When orthorhombic Mg3ZnO4 in Cmmm, No. 65 (+1.5% uniaxial strain along [100]) is calculated with MACE-MPA-0 (machine-learned potential), the strain energy is 1.608 meV atom⁻¹ and the stress along the uniaxial loading direction (positive for tension) is 3.465 GPa.
We ran DFT-PBEsol on ScCu2InO4 in C2/m (+1% uniaxial strain along [001]) and found that its atomic volume is 13.3 A^3/atom.
We ran MACE-MPA-0 (machine-learned potential) on cubic Fe7W in Im-3m, No. 229 and found that its G_VRH is 86.79 GPa, its VRH Young's modulus is 228.4 GPa, its c11 is 275.9 GPa, its c12 is 172.3 GPa, its c44 is 122.7 GPa and its Hill-averaged Poisson ratio is 0.316.
We ran DFT-PBE on Ni3In2Sb2 in Cm (+3% biaxial strain in the (010) plane) and found that its atomic volume is 19.0 A^3/atom.
When hexagonal diamond Si in P63/mmc, No. 194 (+1% biaxial strain in the (10-10) plane) is calculated with DFT-PBEsol (remark: without LO-TO splitting), the highest optical phonon frequency at Γ is 499 cm^-1. Measurements on unstrained Si (4-layer polytype, P63/mmc) find a highest zone-centre phonon of 516 cm⁻¹ (powder, Raman at room temperature).
We ran rev-vdW-DF2 on rhombohedral AuAlN2 in R3m, No. 160 and found that its density of states within about 0.2 eV of the Fermi energy is 0.613 states/eV per atom and its mean carrier speed at the Fermi energy is 2.776 10⁵ m/s.
When orthorhombic CdCl2 in Pnnm, No. 58 (on the lattice of CaCl2) is calculated with DFT-HSE06, the calculated bandgap is 3.61 eV. In experiments on unstrained CdCl2 (R-3m), the band gap is 6.4 eV (single crystal, near-normal-incidence reflectance).
We ran DFT-r2SCAN on monoclinic Cs2Fe2Ta4O13 in C2/m, No. 12 and found that its total magnetic moment per atom is 0.38 μB/atom.
When trigonal HgMgS2 in P3m1, No. 156 (+1% uniaxial strain along [0001]) is calculated with BLYP, the atomic volume is 26.9 A^3/atom.
When tetragonal YGaAl2N4 in P-42m, No. 111 is calculated with DFT-PBEsol, the B_0 is 165 GPa.
When Sr2ZrTiO6 in I4/m (+1.5% biaxial strain in the (100) plane) is calculated with DFT-PBEsol, the strain energy is 5.611 meV atom⁻¹ and the mean biaxial stress (tension positive) is 4.817 GPa.
When orthorhombic Na3PAs2I2 in Fmm2, No. 42 is calculated with DFT-HSE06, the calculated lowest direct bandgap is 1.762 eV.
When Co3Ag3Sn2 in Pmm2 (+2% biaxial strain in the (100) plane, other dimensions held) is calculated with DFT-PBE, the average nearest-neighbour interatomic distance is 2.662 Å, the shortest Sn nearest-neighbour distance is 2.700 Å and the longest Sn–X distance (X = first-shell neighbor) is 3.180 Å.
When tetragonal Rb2SnPbI6 in P4/mmm, No. 123 is calculated with PET-MAD-S 1.6 (machine-learned potential), the G_VRH is 6.96 GPa, the VRH Young's modulus is 18.27 GPa, the c11 is 25.34 GPa, the c12 is 18.30 GPa, the c13 is 5.32 GPa and the c33 is 38.47 GPa.
When 2H-AuAlO2 in P63/mmc (-0.5% biaxial strain in the (0001) plane) is calculated with DFT-PBEsol, the a-axis lattice constant is 2.892 Å, the density is 9.540 g/cm³, the average nearest-neighbour interatomic distance is 1.973 Å, the shortest Al nearest-neighbour distance is 1.923 Å, the longest Al–X distance (X = first-shell neighbor) is 1.923 Å and the lattice strain Δd/d_0 of the (0001) planes is 0.210 %.
We ran MACE-MPA-0 (machine-learned potential) on trigonal Hf2ZrNb3N6 in P3m1, No. 156 (+1% biaxial strain in the (0001) plane) and found that its strain energy is 2.113 meV atom⁻¹ and its mean biaxial stress (tension positive) is 2.962 GPa.
When orthorhombic Pb3SnTi2O9 in Cmmm, No. 65 is calculated with MACE-MPA-0 (machine-learned potential) (remark: without LO-TO splitting), the highest optical phonon frequency at Γ is 769 cm^-1.
When Mg2Cd4ZnSe7 in R3m (+1% uniaxial strain along [0001]) is calculated with DFT-PBEsol, the avg. transverse strain ε_T is -0.306 %.
We ran PBE+D3 on Mg4Zn3O7 in C2/m (C2/m order with 48% unlike pairs) (remark: doubtful: it includes the strain energy of another functional's geometry) and found that its formation energy from the elements is -2.14 eV atom⁻¹.
When orthorhombic InGaAlP3 in Imm2, No. 44 (+2% biaxial strain in the (001) plane) is calculated with DFT-PBE, the strain energy is 5.972 meV atom⁻¹ and the mean biaxial stress (tension positive) is 2.112 GPa.
When monoclinic ZnC2S4 in P21/c, No. 14 (-1.5% uniaxial strain along [001]) is calculated with r²SCAN+D3(BJ), the strain energy is 0.398 meV atom⁻¹ and the stress along the uniaxial loading direction (positive for tension) is -0.439 GPa.
When monoclinic MnPt2CoB2 in Cm, No. 8 (+2.4% biaxial strain in the (001) plane) is calculated with DFT-PBEsol, the density of states within about 0.2 eV of the Fermi energy is 0.741 states/eV per atom, the spin polarisation near the Fermi level is -30.75 %, the maximum spin magnetic moment on a single atom is 3.004 μ_B, the strain energy is 8.307 meV atom⁻¹ and the mean biaxial stress (tension positive) is 5.447 GPa.
When tetragonal Fe in I4/mmm, No. 139 is calculated with DFT-r2SCAN, the atomic volume is 11.4 A^3/atom. Experiment gives Fe (Im-3m) a volume of 11.70 Å³/atom (8 K, diffraction).
When orthorhombic NbIrGe in Pnma, No. 62 (+1.5% biaxial strain in the (001) plane) is calculated with DFT-PBE, the a-axis lattice constant is 6.599 Å, the lattice constant b is 3.982 Å, the c is 7.374 Å, the density is 12.26 g/cm³, the average nearest-neighbour interatomic distance is 2.551 Å and the shortest Ge nearest-neighbour distance is 2.469 Å. As measured, NbIrGe (Pnma) has a = 6.455, b = 3.892, c = 7.411 Å (diffraction, on the paper's own axes).